Computed values

cubic magnesium silicide (Mg2Si) [Fm-3m] by r²SCAN -> cell volume per atom 21.1 Å³ per atom; vs lab value: volume 21.22 Å³/atom (diffraction)
rhombohedral zinc silicon nitride (ZnSiN2) [R3m], (11-20) surface, 4.6 Å film by SevenNet-0 (machine-learned potential) -> surface energy σ 1.14 J m⁻²
In3GaN2As2 [Cmm2] by r2SCAN+rVV10 -> theoretical Eg 0.00 eV
InGaS2, two-dimensional crystal by HSE -> theoretical Eg 3.10 eV
gray tin (tin) by GGA-PBE -> cell volume per atom 36.9 Å³ per atom; vs lab value: volume 34.19 Å³/atom (diffraction)
monoclinic Ti4N4SO [Cm] by GGA-PBE -> Γ-point frequency of the computational cell's topmost phonon branch 837.5 cm^-1
tetragonal tungsten(VI) oxide (WO3) [P4/nmm], neutral vacancy on the O sublattice (V_O) (next to 2 W), 32-atom cell, O-rich by GGA-PBEsol -> formation energy E_f 3.66 eV
Hf3Se4STe, two-dimensional crystal by PBE0@PBE -> theoretical Eg 1.89 eV
SnSi5C6 [Pm] by r²SCAN -> directional harmonic mean hole mass ⟨1/mh*⟩⁻¹ 0.552 m_e
orthorhombic CoNiGeSi [Pmc21] by GGA-PBE -> formation energy from the elements -0.38 eV atom⁻¹
graphite (carbon) [P63/mmc], two-dimensional crystal, 5 layers by rev-vdW-DF2 -> avg. NN distance rNN 1.423 angstrom, distance between the outermost atomic planes 13.34 angstrom, average interlayer spacing 3.336 angstrom
InAlSb2 [P3m1], P substituting for Sb (site 3 of 6), 1 in 18 by GGA-PBEsol -> theoretical largest eigenvalue gap in the neighborhood of the Fermi level 0.313 eV, theoretical electronic gap between occupied and empty levels 0.313 eV
(11-20)-oriented rhombohedral LiGeSi surface [R3m], 7.7 Å film by RPBE+D3 -> density of states N(E) averaged over approximately EF ± 0.2 eV 0.208 states/eV per atom
tetragonal cadmium (Cd) [I4/mmm], (100) surface, 13.4 Å film by DFT-LDA (remark: doubtful: it includes the strain energy of another functional's geometry) -> surface energy σ 0.70 J m⁻²; vs lab value: Cd (phase not stated): mean surface energy 0.67 J/m² (573 K)
cubic sodium iodide (NaI) [Fm-3m], (110) surface, 4.5 Å film by PET-OMat-S (machine-learned potential) -> surface energy σ 0.14 J m⁻²
Ti3CN2 [P-3m1] by GGA-PBE -> cell volume per atom 9.8 Å³ per atom
(10-10)-oriented hexagonal close-packed titanium surface, 15.1 Å film by CHGNet 0.3.0 (machine-learned potential) -> surface energy σ 0.67 J m⁻²; vs lab value: Ti (P63/mmc): mean surface energy 1.7 J/m²
hcp Co [P63/mmc] by GGA-PBE -> magnetic moment per atom 1.65 μ_B/atom; vs lab value: saturation moment per atom 1.71 μB (298 K)
rhombohedral nickel(II) oxide (NiO) [R-3m] by GGA-PBEsol -> theoretical largest eigenvalue gap in the neighborhood of the Fermi level 0.723 eV, theoretical electronic gap between occupied and empty levels 0.723 eV; vs lab value: band gap 4.0 eV (powder, O K-edge x-ray emission and absorption)
hexagonal lead telluride (PbTe) [P63/mmc], (010) surface, 11.6 Å film by HSE -> theoretical Eg 0.79 eV; vs lab value: bulk PbTe (Fm-3m): band gap 0.31 eV (direct)
TaAs [I41md], (110) surface, 3.6 Å film by PET-OMat-S (machine-learned potential) -> surface energy σ 1.69 J m⁻²
(100)-oriented tetragonal NaAlGe surface [P4/nmm], 4.2 Å film by PET-MAD-S 1.6 (machine-learned potential) -> surface energy σ 0.63 J m⁻²
trigonal Al2NP [P3m1], Si at the P position (Si_P), 1 in 9 by DFT-LDA (remark: doubtful: it includes the strain energy of another functional's geometry) -> substitutional energy 2.29 eV
chalcostibite CuSbS2 [Pnma] by GGA-PBE -> lattice parameter a 6.134 angstrom, unit-cell parameter b 3.835 angstrom, unit-cell edge length c 14.49 angstrom; vs lab value: a = 6.016, b = 3.797, c = 14.499 Å (powder XRD, on the paper's own axes)